rev-vdW-DF2+U run on chalcostibite CuSbS2 (Pnma) finished: calculated lowest direct band-gap energy E_dir = 1.069 eV; vs experiment: smallest direct gap 1.45 eV (powder, diffuse reflectance)
HSE run on Al5As4Sb (I-4m2), +0.5% uniaxial strain along [001] finished: calculated lowest direct band-gap energy E_dir = 1.846 eV
DSH run on Zn3S2Se (R3m), (0001) in-plane biaxial strain of +4.5%, no out-of-plane cell relaxation finished: calculated lowest direct band-gap energy E_dir = 2.962 eV
DFT-LDA run on YScAl2N4 (R3m) finished: calculated lowest direct band-gap energy E_dir = 1.121 eV
PBE0 run on MgCdHg2Se4 (I-42m), -0.8% uniaxial strain along [100] finished: calculated lowest direct band-gap energy E_dir = 1.684 eV, total energy per atom referenced to zero strain = 0.150 meV per atom, uniaxial stress (+ tensile, − compressive) = -0.209 GPa
HSE run on Cs2HfBr6 (R-3m) finished: calculated lowest direct band-gap energy E_dir = 4.434 eV
HSE run on Rb2ZrClI3Br2 (Cm), uniaxial strain ε = +3% along [001] finished: calculated lowest direct band-gap energy E_dir = 2.989 eV
r²SCAN+D3(BJ)-ATM run on ScAlO3 (P21/m) finished: calculated lowest direct band-gap energy E_dir = 5.617 eV
SCAN run on Cs2H2FCl3 (Fmm2), +2.4% uniaxial strain along [100] finished: calculated lowest direct band-gap energy E_dir = 5.341 eV
DD-RSH-CAM run on TaNS (C2/m) finished: calculated lowest direct band-gap energy E_dir = 2.885 eV
DFT-LDA run on In2BiSbS6 (Pmn21) finished: calculated lowest direct band-gap energy E_dir = 1.552 eV
HSE run on strontium oxide (P63/mmc), using the BaO cell parameters finished: calculated lowest direct band-gap energy E_dir = 3.400 eV; vs experiment: unstrained SrO (phase not stated): smallest direct gap 5.79 eV (2 K, at X)